Simulation summary

LaPtGe2Al [I4mm] (at the lattice parameters of LaPtGe2Si) was studied in hybrid DFT (HSE06), where its theoretical band gap equals 0.00 eV.

WPt3 [Pm-3m] was studied in revTPSS (remark: doubtful: it includes the strain energy of another functional's geometry), where its formation enthalpy equals -0.03 eV per atom.

Within PET-OMat-S (machine-learned potential), ZrCrAu8 [P4/m] (remark: without LO-TO splitting) is found to have a maximum zone-center phonon frequency (no LO-TO splitting) of 173 cm^-1.

As2Se3 (arsenic triselenide) [P-3m1] ((0001) biaxial strain, ε = +2.4%) was studied in HSE06+D3, where its theoretical band gap equals 0.74 eV. Experimentally, unstrained As2Se3 (amorphous) has an optical gap of 1.75 eV (approximate).

Within DFT (PBEsol), Hf2GaP [P63/mmc] is found to have an electronic density of states near the Fermi level (within about 0.2 eV) of 0.353 states/eV per atom, a modulus of rigidity (Hill average) of 66.09 GPa, a Young's modulus (Voigt–Reuss–Hill average) of 168.9 GPa, an elastic constant C11 of 186.9 GPa, an elastic constant C12 of 92.73 GPa and an elastic constant C13 of 97.32 GPa.

Ag2Te2Se [C2/m] was studied in DFT (r2SCAN), where its θD^el equals 126.2 K.

Si3C2 [Cm] (-1.6% biaxial strain in the (001) plane) was studied in MEAM (force field) (remark: doubtful: it relaxed to a cell whose proportions differ from the given one's by over 8%), where its volume equals 11.4 A^3/atom.

Within hybrid DFT (HSE06), DyAg3Ga2 [P6/mmm] is found to have a net magnetization of 0.74 μB per atom.

Co2NiIn2 [R3m] was studied in DFT (r2SCAN) (remark: without LO-TO splitting), where its maximum zone-center phonon frequency (no LO-TO splitting) equals 217 cm^-1.

CaMg5As4 [P-3m1] was studied in DFT (PBEsol), where its theoretical minimum vertical band gap equals 1.172 eV.

KGeF3 [P2_1/m] was studied in SevenNet-l3i5+D3(BJ) (machine-learned potential), where its bulk modulus K equals 16 GPa.

RuCuAl2 [R3m] was studied in DFT (r2SCAN) (remark: doubtful), where its Fermi velocity averaged over the Fermi surface equals 5.158 10⁵ m/s.

Within DD-r2SCANH, Rb2HfF6 (rubidium hexafluorohafnate) [Fm-3m] is found to have a theoretical minimum vertical band gap of 13.03 eV.

InGa5BAs7 [R3m] was studied in SG4, where its formation enthalpy equals -0.10 eV per atom.

BaAu4Sb [F-43m] was studied in DFT (PBEsol), where its ħω_p (directional average) equals 3.385 eV, its mean ρ0 × λ over crystal directions equals 25.13 10⁻¹⁶ Ω m², its ν_VRH equals 0.409, its longitudinal sound speed in the polycrystalline material equals 3.055 km/s, its transverse wave speed cT in a polycrystalline solid equals 1.199 km/s and its θD^el equals 144.8 K.

GeSiO3 [R-3] was studied in hybrid DFT (HSE06), where its theoretical band gap equals 4.49 eV.

Within DFT (PBEsol), ordered TiSi0.5Sn0.5 [I-4m2] (at the lattice parameters of Ti2AlSn) is found to have an electrical resistivity at 300 K of 46.7 μΩ·cm.

Within DFT (PBEsol), ordered Sr0.5Ca0.5Au [Amm2] is found to have an electronic density of states near the Fermi level (within about 0.2 eV) of 0.576 states/eV per atom, a Fermi velocity averaged over the Fermi surface of 5.220 10⁵ m/s, a modulus of rigidity (Hill average) of 20.20 GPa, a Young's modulus (Voigt–Reuss–Hill average) of 53.17 GPa, a ħω_p (directional average) of 4.436 eV and a mean ρ0 × λ over crystal directions of 15.56 10⁻¹⁶ Ω m².

Within DFT (r2SCAN), Fr2TlInBr6 [Fm-3m] is found to have a total (electronic + ionic) dielectric constant of 13.2.

ordered LaCo4Al0.5Ga0.5 [Immm] was studied in hybrid DFT (HSE06), where its electronic density of states near the Fermi level (within about 0.4 eV) equals 0.343 states/eV per atom, its spin polarization around the Fermi energy equals 10.90 %, its max. atomic spin moment ms equals 2.163 Bohr magnetons and its ΔH_mix relative to LaCo4Al (Cmmm) and LaCo4Ga (Cmmm) equals 0.129 meV/atom.

Within DFT (r2SCAN), K2Li4BiAs [Pmm2] is found to have an effective mass of electrons of 0.20 m_0.

ordered Ga0.25Al0.75N [R-3m] was studied in hybrid DFT (HSE06), where its theoretical band gap equals 4.56 eV. Measurements on Ga0.25Al0.75N (alloy, wurtzite, P63mc) find a band gap of 5.25 eV (film, 300 K, deep-UV photoluminescence).

Within DFT (LDA), Ti3Ga [Pmmn] is found to have a formation enthalpy of -0.36 eV per atom.

CaAg2Te2 [P-3m1] was studied in DFT (r2SCAN), where its formation enthalpy equals -0.82 eV per atom.